Calculated properties

According to r2SCAN, monoclinic MgZn3W4S16 (C2, monoclinic) has a calculated minimum direct band gap of 0.636 eV. According to DD-r2SCANH, Sc2Ga4AlInO12 (C2) (+1% uniaxial strain along [100]) has a calculated minimum direct band gap of 5.675 eV. At the PBE0@PBE level, hexagonal Ba3SrNb2O9 (P63/mmc, hexagonal) (biaxially strained by +3% in the (0001) plane, cell otherwise fixed) shows a calculated minimum direct band gap of 5.910 eV. According to M06-SX, Na2CO3 (P63/mmc) (-1.5% biaxial strain in the (0001) plane) has a calculated minimum direct band gap of 5.245 eV. According to B3PW91, K2HfHF5 (Amm2) (at 4 GPa) has a calculated minimum direct band gap of 7.300 eV and a median of the optical transition energies of 14.30 eV. At the HSE06 level, monoclinic ZrSn3SSe7 (Cm, monoclinic) shows a calculated minimum direct band gap of 0.877 eV. At the DSH level, monoclinic C6H14Se5 (C2, monoclinic) (3 GPa) shows a calculated minimum direct band gap of 5.090 eV. At the HSE06 level, monoclinic Ge2H4O2SSe (Pc, monoclinic) shows a calculated minimum direct band gap of 3.805 eV. According to HSEsol, orthorhombic OF2 (Pnma, orthorhombic) has a calculated minimum direct band gap of 5.338 eV. At the WC level, rhombohedral CsScS2 (R-3m, rhombohedral) shows a calculated minimum direct band gap of 2.291 eV. At the HSE06 level, RbLiZnTe2 (I-4m2) shows a calculated minimum direct band gap of 2.540 eV. According to r2SCAN, monoclinic Ba2LaNbO6 (C2/m, monoclinic) (sheared by +4.5% between the [010] and [100] axes) has a calculated minimum direct band gap of 3.685 eV. At the mTASK level, tetragonal AgPbOBr (P4/nmm, tetragonal) (3 GPa) shows a calculated minimum direct band gap of 1.725 eV. At the HSE06 level, rhombohedral MgCd3STe3 (R3m, rhombohedral) shows a calculated minimum direct band gap of 1.351 eV. According to r2SCAN50, tetragonal SrCaMo2O8 (I-4, tetragonal) has a calculated minimum direct band gap of 8.300 eV and a median of the optical transition energies of 12.82 eV. At the HSEsol level, tetragonal Tl2ZnF4 (I4/mmm, tetragonal) (-1% equibiaxial strain in (001)) shows a calculated minimum direct band gap of 4.731 eV and a median of the optical transition energies of 8.673 eV. According to r2SCAN0, MgHg3Te4 (R3m) has a calculated minimum direct band gap of 1.136 eV. According to DD-r2SCANH, orthorhombic Ba2SnO4 (Fddd, orthorhombic) has a calculated minimum direct band gap of 5.455 eV and a median of the optical transition energies of 11.76 eV. At the TASK level, rhombohedral PAt3 (R-3, rhombohedral) (biaxially strained by +1.5% in the (0001) plane, cell otherwise fixed) shows a calculated minimum direct band gap of 1.968 eV. According to DD-r2SCANH, monoclinic Hf2ZrTiO8 (C2/m, monoclinic) (biaxially strained by +1.5% in the (001) plane, cell otherwise fixed) has a calculated minimum direct band gap of 4.477 eV. At the HSE06+D3 level, triclinic C12H12N2Te2 (P-1, triclinic) (1.5 GPa) shows a calculated minimum direct band gap of 2.090 eV and a mh* (harmonic average over directions) of 1.060 m0. At the HSE06 level, trigonal Sn3S2Te (P-3m1, trigonal) (keeping the Pb3S2Te lattice) shows a calculated minimum direct band gap of 0.221 eV. According to MN15, monoclinic TlAsP2Te6 (P21, monoclinic) has a calculated minimum direct band gap of 2.076 eV. At the r2SCAN level, rhombohedral Ba2ZnB2O6 (R-3m, rhombohedral) shows a calculated minimum direct band gap of 4.472 eV. At the LDA level, monoclinic BiSe2 (C2/m, monoclinic) (+1.5% equibiaxial strain in (001)) shows a calculated minimum direct band gap of 0.609 eV. As measured, unstrained CaAl2S4 (Fddd) has a band gap of 4.83 eV (single crystal, 13 K, optical absorption). At the HSE06 level, tetragonal CaAl2S4 (I422, tetragonal) ([100] axis strained uniaxially by -0.8%) shows a calculated minimum direct band gap of 4.763 eV. When MgSiN2 (Pna21) is measured, the smallest direct gap is 6.35 eV (film, optical transmittance). At the HSE06@PBE level, chalcopyrite MgSiN2 (I-42d) (-2.4% biaxial strain in the (001) plane) shows a calculated minimum direct band gap of 5.097 eV. According to SCAN, Zn2LiGaSe4 (Amm2) has a calculated minimum direct band gap of 0.531 eV. According to r2SCAN, tetragonal LaScOSe2 (P4/nmm, tetragonal) has a calculated minimum direct band gap of 0.319 eV. At the mBJ level, tetragonal BeSc2SiN4 (I-42m, tetragonal) (keeping the BeAl2SiN4 lattice) shows a calculated minimum direct band gap of 3.310 eV. According to HSE06+D3, orthorhombic C2H3As (Cmc21, orthorhombic) has a calculated minimum direct band gap of 4.075 eV. At the GW (G0W0 from r2SCAN) level, rhombohedral InAl4N2P3 (R3m, rhombohedral) (+1% equibiaxial strain in (0001)) shows a calculated minimum direct band gap of 0.981 eV.